We ran PET-MAD-S 1.6 (machine-learned potential) on MgAg2SiS2Se2 (C2, no. 5) and found that its Voigt–Reuss–Hill shear modulus is 15.78 GPa, its VRH-averaged elastic modulus E is 43.13 GPa, its Poisson's ratio (Hill) is 0.367, its longitudinal wave velocity of the polycrystalline aggregate is 4.142 km/s, its polycrystalline shear wave velocity is 1.899 km/s and its Debye temperature ΘD from the average sound velocity is 223.2 K.
We ran r2SCAN-L on Mg5Sn3 (P4/mmm, no. 123) (lattice fixed to that of Cd5Sn3) and found that its calculated bandgap is 0.00 eV.
When Mn4AuC2As (P-6m2, no. 187) is calculated with r2SCAN, the calculated bandgap is 0.00 eV.
We ran PET-OMat-S (machine-learned potential) on Fe4IrAl5 (P4/mmm, no. 123) and found that its ΔEf is -0.46 eV per atom.
We ran r2SCAN+rVV10 on Cr2CdC (R3m, no. 160) (lattice fixed to that of Cr2AlC) and found that its density of states N(E) averaged over approximately EF ± 0.2 eV is 0.910 states/eV per atom and its average vF is 2.376 10⁵ m/s.
We ran MS-B86bl on Pt2Ni3AgAl6 (Amm2) (remark: doubtful: it includes the strain energy of another functional's geometry) and found that its ΔEf is -0.69 eV per atom.
We ran MACE-MPA-0 (machine-learned potential) on Ge2Si5C5Sn2 (R3m, no. 160) and found that its elastic modulus C44 is 50.38 GPa, its Poisson's ratio (Hill) is 0.297, its empirical-model Hv is 7.908 GPa, its longitudinal wave velocity of the polycrystalline aggregate is 6.263 km/s, its polycrystalline shear wave velocity is 3.364 km/s and its Debye temperature ΘD from the average sound velocity is 454.0 K.
We ran HSE06+BSE on C4H12F4O2Se2Sn2 (P-1) (at 2 GPa) and found that its binding energy E_bind of the lowest momentum-direct exciton is 1.212 eV, its energy of the lowest optically active exciton is 3.639 eV and its n at 589 nm including e–h interaction is 2.039.
We ran PBEsol on VHf2TaSi4 (Pmmm) (at 3 GPa) and found that its atomic volume is 15.2 Å³ per atom.
When Na5NpO6 (C2/m, no. 12) (under biaxial strain of +2.25% in the (100) plane) is calculated with r2SCAN+D3(BJ)+SOC, the elastic strain energy is 5.117 meV/atom and the mean biaxial stress (tension positive) is 2.808 GPa.
We ran HSEsol on AuTlI4 (C2/m, no. 12) and found that its calculated minimum direct band gap is 1.185 eV and its median ħω of optical transitions is 4.150 eV.
When Nb3MoRu2 (P4/mmm, no. 123) is calculated with revTPSS (remark: doubtful: the k-mesh, or the interpolation on it, may be too coarse), the density of states N(E) averaged over approximately EF ± 0.2 eV is 0.757 states/eV per atom.
We ran r2SCAN+D3(BJ) on VTiSe3Te (Pm, no. 6) and found that its Ti-site bond length averaged over the 6 nearest neighbours is 2.608 Å.
We ran TASK on Ga2Al2NP3 (Cm, no. 8) and found that its hole effective mass (harmonic mean over directions) is 0.307 m₀.
We ran r2SCAN on B1 AlN (uniaxial strain ε = +0.75% along [001]) and found that its calculated minimum direct band gap is 6.523 eV. Experiment gives AlN (F-43m) a smallest direct gap of 5.93 eV (film, spectroscopic ellipsometry).
We ran r2SCAN on PtCo3Al4 (P4/mmm, no. 123) and found that its lattice parameter along the a axis is 2.801 Å, its c is 12.27 Å, its calculated density is 8.277 g/cm3, its average nearest-neighbour interatomic distance is 2.479 Å, its d_min(Pt–first shell) is 2.681 Å and its maximum distance from Pt to its first-shell neighbors is 2.801 Å.